## ordered Ga2Si0.5Ge0.5Te in I-4
GGA-PBEsol results
remark: doubtful
electron effective mass: 0.04 m_e

## PbHfO4 in Cmmm
GGA-PBEsol results
average volume per atom: 13.2 Å3/atom

## Ni2SrSi in Pmmn
r²SCAN results
minimum optical phonon frequency ω_min at the Γ point (imaginary modes negative): 68.87 cm⁻¹

## AlFe in Imma
HSE results
remark: doubtful: it relaxed to a cell whose proportions differ from the given one's by over 8%
N(E) within ~0.2 eV of EF: 0.300 states/eV per atom
spin polarization P close to the Fermi level: -46.97 %
maximum site-projected spin moment: 2.848 μB
lab value: AlFe (Pm-3m): ordered moment 0 μB (for Fe)

## TaW2TiSi4 in Pmm2
PET-OMat-S (machine-learned potential) results
ΔHf: -0.22 eV atom⁻¹

## ordered W0.5Mo0.5S2 in P-6m2
r2SCAN+rVV10 results
calculated band gap: 1.02 eV
lab value: W0.5Mo0.5S2 (alloy, P63/mmc): band gap 1.4 eV (photoluminescence at ambient conditions)

## Sn2Lu2O7 in Fd-3m
r²SCAN results
static εr: 20.9

## CdAu2GeSe2S2 in P1
HSE results
minimum optical phonon frequency ω_min at the Γ point (imaginary modes negative): 39.51 cm⁻¹